Q: What does PBEsol+D3(BJ) give for monoclinic MgHgO2 (C2/c)?
A: The mh* (harmonic average over directions) is 1.087 m_0.

Q: What does AM05 give for B2 AuMg (Pm-3m) (+2.25% biaxial strain in the (001) plane)?
A: The density of states N(E) averaged over approximately EF ± 0.2 eV is 0.284 states/eV per atom and the average vF is 13.36 10⁵ m/s.

Q: What does TM give for rhombohedral LiInS2 (R-3m)?
A: The volume is 18.3 Å3/atom.
When LiInS2 (Pna21) is measured, the volume is 22.43 Å³/atom (diffraction).

Task: estimate the PBEsol result for orthorhombic Sc4YN5 (Immm) (remark: without LO-TO splitting).
Answer: highest Γ-point phonon frequency 630 cm⁻¹

Q: What does PBEsol give for rhombohedral Ba2CaZn3O3S3 (R3) (-1.5% biaxial strain parallel to (0001)) (remark: without LO-TO splitting)?
A: The highest Γ-point phonon frequency is 537 cm⁻¹.

Task: estimate the optB88-vdW result for tetragonal ZnCdHg2S4 (I-4).
Answer: volume 25.1 Å3/atom

Q: What does MACE-MPA-0 (machine-learned potential) give for tetragonal NaLi2AgI4 (I-42m) (remark: without LO-TO splitting)?
A: The highest Γ-point phonon frequency is 239 cm⁻¹.

Q: What does r2SCAN+rVV10 give for orthorhombic Ni5Ag (Cmmm)?
A: The net magnetic moment μ is 0.57 μ_B/atom.

Task: estimate the PBEsol result for tetragonal Na2ZnSiS4 (I-4).
Answer: average electron effective mass 0.28 m_0

Q: What does r2SCAN give for tetragonal IrCu8 (I4/mmm) (uniaxially strained by +1.5% along [110], zero transverse strain) (remark: without LO-TO splitting)?
A: The highest Γ-point phonon frequency is 232 cm⁻¹.

Q: What does PET-OMat-S (machine-learned potential) give for CrPt2 (Immm) (remark: not the ground state)?
A: The ΔEf is -0.22 eV per atom.

Task: estimate the rVV10 result for hexagonal WZrMo2S8 (P-6m2).
Answer: ΔEf -1.02 eV per atom